Q: What does r²SCAN give for tetragonal Pd4Cu3In (I4/mmm)?
A: The volume per atom is 14.2 Å3/atom.

Task: estimate the r²SCAN result for cubic HfZrMoCu (F-43m).
Answer: volume per atom 17.7 Å3/atom

Task: estimate the r2SCAN+rVV10 result for monoclinic Cs2Po2Se3 (C2/m).
Answer: volume per atom 38.2 Å3/atom

Q: What does r2SCAN+rVV10 give for monoclinic Na2YPaSe4 (P2/m)?
A: The volume per atom is 25.4 Å3/atom.

Q: What does r²SCAN give for orthorhombic Ba2Ca (Pnma)?
A: The volume per atom is 57.4 Å3/atom.

Task: estimate the r2SCAN+rVV10 result for RbTbGeBr6 (P312).
Answer: volume per atom 36.4 Å3/atom

Task: estimate the r²SCAN result for monoclinic Nb2W3Mo2 (C2/m).
Answer: volume per atom 16.3 Å3/atom

Q: What does r2SCAN+rVV10 give for IrBi4 (R-3m)?
A: The volume per atom is 31.8 Å3/atom.
In experiments on it, the volume is 31.76 Å³/atom (293 K, diffraction).

Q: What does r2SCAN+U give for BaYCo2O5 (P1)?
A: The volume per atom is 12.7 Å3/atom.
Experiment gives BaYCo2O5 (P4/mmm) a volume of 12.61 Å³/atom (diffraction).

Task: estimate the r²SCAN result for monoclinic Tl2Rh2US6 (C2/m).
Answer: volume per atom 23.2 Å3/atom

Q: What does r²SCAN give for LaAgOS (P4bm)?
A: The volume per atom is 19.0 Å3/atom.
Measurements on LaAgOS (P4/nmm) find a volume of 18.74 Å³/atom (diffraction).

Q: What does r2SCAN+rVV10 give for triclinic K7Pt4(CN)16·6H2O (P-1)?
A: The volume per atom is 14.3 Å3/atom.
Experimentally, K7Pt4(CN)16·6H2O (P-1) has a volume of 14.99 Å³/atom (diffraction).

Task: estimate the r2SCAN+rVV10 result for C28H24N2S2 (P-1).
Answer: volume per atom 9.8 Å3/atom

Task: estimate the r2SCAN+U result for 3R-AgNiO2 (R-3m).
Answer: volume per atom 11.5 Å3/atom
When AgNiO2 (R-3m) is measured, the volume is 11.45 Å³/atom (diffraction).

Q: What does r²SCAN give for monoclinic ZnIn2Ga3 (Cm)?
A: The volume per atom is 20.4 Å3/atom.

Task: estimate the r2SCAN+rVV10 result for trigonal MgCdSnCl6 (P-31c).
Answer: volume per atom 25.3 Å3/atom